Simulation summary

Crystal; Space group; System; Functional; Remark; Calculated direct band gap [eV]; observed
PbSTeZn; R3m; -; rSCAN; -; 1.572; -
LaLuO₈Ta₂; C2; -1% biaxial strain in the (001) plane; HSE06@PBE; -; 5.980; -
Al₅As₃P₂; I4̄m2; +2% uniaxial strain along [100]; r2SCAN meta-GGA; -; 1.802; -
zabuyelite (lithium carbonate); C2/c; -; DFT (PBEsol); -; 5.134; optical gap 7.5 eV (roughly, between 7.1 and 7.6 eV by the onset's assumed shape, at 295 K, by reflection electron energy loss spectroscopy)
CdI2-type magnesium iodide; P3̄m1; -1.2% biaxial strain in the (0001) plane; HSE06@PBE; -; 4.817; -
rock-salt InN; Fm-3m; -; r2SCAN meta-GGA; -; 1.268; InN (wurtzite, P63mc): band gap 0.7 eV (298 K, approximate)
Li2PbWO6; P4/m; -; HSE06 hybrid DFT; -; 1.512; -
Zr3HfO8; P-4m2; +2.25% biaxial strain in the (001) plane, other dimensions held; DFT (PBE); -; 3.873; -
BaO₃PdSr; Imm2; at 3 GPa; WC; -; 0.627; -
GeO₄Sn; P2₁/c; -; DFT (PBEsol); -; 1.001; -
InGaAl2O6; Cm; +1.5% biaxial strain in the (010) plane, other dimensions held; PBE0@PBE; -; 5.114; -
rutile titanium dioxide; P4₂/mnm; +1.5% shear strain between [001] and [100]; rev-vdW-DF2; doubtful: the cell may not be fully relaxed; 1.789; unstrained TiO2 (rutile, P42/mnm): smallest direct gap 3.2 eV